Calculations on BN (P-6m2) (+4.5% biaxial strain in the (0001) plane, other dimensions held) with GW (G₀W₀@PBE) yield a calculated VBM–CBM gap of 5.55 eV. Measurements on unstrained BN (P-6m2) find an optical gap of 6.04 eV (deep-UV cryogenic micro-photoluminescence of the exciton).
With GW (G₀W₀@PBE), we obtain for orthorhombic perovskite potassium metaniobate (remark: doubtful: the cell may not be fully relaxed) a calculated VBM–CBM gap of 3.18 eV.
With DFT (PBE), we obtain for hexagonal ordered W0.5Mo0.5Ru3 (P-6m2, #187) (-1.5% uniaxial deformation along [1-100]) a calculated VBM–CBM gap of 0.00 eV.
Calculations on monoclinic Sb2O4Se (C2/m, #12) (pressurized to 6 GPa) with WC yield a calculated VBM–CBM gap of 0.00 eV.
With DFT (PBEsol), we obtain for a free-standing 2D crystal of V2FeO6 a calculated VBM–CBM gap of 0.00 eV.
Calculations on tetragonal AlWMo (I4mm, #107) with DFT (PBEsol) yield a calculated VBM–CBM gap of 0.00 eV.
Calculations on NbWMo2Ge8 (Pmmm) (+1% uniaxial strain along [100]) with DFT (PBE) yield a calculated VBM–CBM gap of 0.00 eV.
Calculations on tetragonal Li2PdI6 (I4/mmm, #139) with DFT-LDA yield a calculated VBM–CBM gap of 0.00 eV.
Calculations on rhombohedral scandium orthoaluminate (R32, #155) (ε_biax = +0.75% in the (10-10) plane) with hybrid DFT (HSE06) (remark: doubtful: the step to a band edge, which was taken from another method's bands, may not hold here) yield a calculated VBM–CBM gap of 6.32 eV.
Calculations on orthorhombic Ga2S2Se (Imm2, #44) with HSE06@PBE yield a calculated VBM–CBM gap of 1.38 eV.
Calculations on monoclinic HfTaPd2Si4 (Pm, #6) with DFT (r2SCAN) yield a calculated VBM–CBM gap of 0.00 eV.
With hybrid DFT (HSE06), we obtain for monoclinic yttrium orthotantalate (P2_1, #4) a calculated VBM–CBM gap of 4.70 eV. When YTaO4 (phase not stated) is measured, the optical gap is 5.1 eV (absorbance spectrum).
Calculations on Ta2NbRu3 (P4/mmm) (-3% biaxial strain in the (001) plane) with PW91 yield a calculated VBM–CBM gap of 0.00 eV.
Calculations on tetragonal NbZrO4 (P4/mmm, #123) with DFT (PBEsol) yield a calculated VBM–CBM gap of 0.00 eV.
Calculations on rhombohedral ordered Ge0.25Si0.75 (R3m, #160) with hybrid DFT (HSE06) yield a calculated VBM–CBM gap of 1.14 eV.
Calculations on tetragonal CuAgCl2 (P-4m2, #115) (pressurized to 2 GPa) with DFT (PBE) yield a calculated VBM–CBM gap of 0.41 eV.